[PBEsol+SOC] L12 FePt3 in Pm-3m, (001) plane strained biaxially by -1.6% (remark: not the ground state): electronic DOS in a window of about ±0.2 eV centered on the Fermi energy = 1.139 states/eV per atom, largest local magnetic moment (spin contribution) = 3.135 μB, maximum magnitude of the site-projected orbital moment = 0.079 μB [experiment: unstrained FePt3 (Pm-3m): ordered moment = 3.3 μB (for Fe)]
[r2SCAN] Nd2CuO4 in I4/mmm: electronic DOS in a window of about ±0.2 eV centered on the Fermi energy = 1.246 states/eV per atom, spin polarization P close to the Fermi level = 93.50 %, largest local magnetic moment (spin contribution) = 2.824 μB [experiment: ordered moment = 1.3 μB (for Nd, roughly, at 0.4 K, by neutron scattering, on a single crystal)]
[vdW-DF-cx] Cu2HgGeSe3Te in Cm, +2.4% uniaxial strain along [010]: electronic DOS in a window of about ±0.2 eV centered on the Fermi energy = 0.070 states/eV per atom
[PBEsol] monoclinic HgInAs in C2/m, under uniaxial strain of +2.4% in the [001] direction, other dimensions fixed: electronic DOS in a window of about ±0.2 eV centered on the Fermi energy = 0.342 states/eV per atom, σ (uniaxial, tension positive) = 2.033 GPa